Simulation summary

- Zn3CdSe4 [P-4m2, tetragonal]: HSE calculated energy gap 2.08 eV [observed: Zn3CdSe4 (alloy, F-43m): band gap = 2.46 eV (film, 15 K, photoluminescence)]